DFT-HSE06 run on O3-NaRhO2, (0001)-plane biaxial strain: -0.75% finished: calculated band gap E_g = 3.26 eV; vs measured: unstrained NaRhO2 (R-3m): band gap = 1.8 eV (298 K, UV-vis diffuse reflectance)
rev-vdW-DF2 run on ZrWS2 in Pmm2, -3% uniaxial deformation along [010], cell otherwise fixed (remark: doubtful) finished: strain energy E_s = 15.84 meV atom⁻¹
DFT-PBE run on VNb2TaO8 in P2/m, -1% uniaxial strain along [100] finished: distance from V to its farthest first-shell neighbor = 2.033 Å, average transverse strain = 0.884 %
PW91 run on B20 cobalt monogermanide in P2_13 finished: cell volume per atom = 12.4 Å^3/atom